* NiAs-type BaO (space group P6₃/mmc): rigid-ion Morse (force field) (remark: without LO-TO splitting) ω_max(Γ) 464 cm^-1 [expt.: BaO (Fm-3m): highest zone-centre phonon = 146 cm⁻¹ (infrared TO mode)]
* BiTlSe3 (space group R3m): r2SCANh calculated bandgap 0.78 eV
* Cd₂Hg₂ZnSe₅ (space group R3m): Hartree-Fock cell volume per atom 30.1 Å3/atom
* CuCdSn₂Sb₄ (space group I-4): PBEsol formation energy from the elements 0.06 eV/atom
* L12 ZrRh₃, (111)-plane biaxial strain: +3.6%: r2SCAN unit-cell parameter a 3.997 Å, ρ_calc 10.42 g/cm3, average nearest-neighbor distance ⟨dNN⟩ 2.773 Å, shortest Zr nearest-neighbour distance 2.773 Å, maximum distance from Zr to its first-shell neighbors 2.878 Å, out-of-plane strain ε⊥ for the (111) orientation -2.121 % [expt.: unstrained ZrRh3 (Cu3Au type, Pm-3m): a = 3.926 Å]
* 2H-ScCuO2 (space group P63/mmc), -3% uniaxial strain along [1-100]: r2SCAN+D3(BJ)-ATM (remark: without LO-TO splitting) ω_max(Γ) 755 cm^-1
* MgB₂O₄ (space group Cccm): SevenNet-l3i5 (machine-learned potential) cell volume per atom 8.4 Å3/atom
* MoCuAl₄ (space group I4/mmm): PBEsol calculated bandgap 0.00 eV
* CaHfP (space group P4/nmm): OFR2 formation energy from the elements -0.91 eV/atom
* ZrAgZn₂ (space group F-43m): PBEsol bulk elastic modulus 119 GPa
* Mg₂SnGeN₄ (space group Pmn2₁), under uniaxial strain of -0.5% in the [100] direction: r2SCAN cell volume per atom 12.7 Å3/atom
* Sr2PtPd3 (space group R-3m), +1.6% biaxial strain in the (10-10) plane: PET-MAD-S 1.6 (machine-learned potential) cell volume per atom 20.5 Å3/atom
* CuZnIn2 (space group P63/mmc): PBEsol DOS within ~0.2 eV of EF 0.344 states/eV per atom
* Hf₂GeS₄Se₂ (space group Cm), under uniaxial strain of -1.5% in the [010] direction: HSE06+D3(BJ) lowest ω_opt(Γ) (< 0 if imaginary) 56.01 cm^-1
* Na2MoOF5 (space group I4mm): HSE06 cell volume per atom 17.5 Å3/atom
* MoSiC₂ (space group P3m1): r2SCAN+SOC formation energy from the elements 0.11 eV/atom